Crystal & Symmetry & System & Theory & Result & measured \\
\hline
Hf3SnO8 & Cmmm & - & r²SCAN & average electron effective mass 0.67 m₀ & - \\
chromite (FeCr$_{2}$O$_{4}$) & - & (001) in-plane biaxial strain of -1% & MACE-MPA-0 (machine-learned potential) & atomic volume 11 Å³ per atom & unstrained FeCr2O4 (Fd-3m): volume = 10.50 Å³/atom (diffraction) \\
ZrTiGeSi$_{3}$ & C2 & - & PBE & atomic volume 16 Å³ per atom & - \\
W$_{4}$S$_{3}$Se$_{5}$ & P3m1 & (0001) in-plane biaxial strain of +1% & LDA & directionally averaged hole effective mass (harmonic mean) 0.825 m₀ & - \\